PET-OMat-S (machine-learned potential) run on Nb2PtPd (I4/mmm) finished: volume = 16 Å³ per atom
TM run on TaMoPtNi (Pmmm) finished: volume = 15 Å³ per atom
r2SCAN+SOC run on Ga3InAsSb3 (P3m1, trigonal) finished: volume = 29 Å³ per atom
AM05 run on rock-salt HfN finished: volume = 11 Å³ per atom; vs expt.: volume 11.53 Å³/atom (diffraction)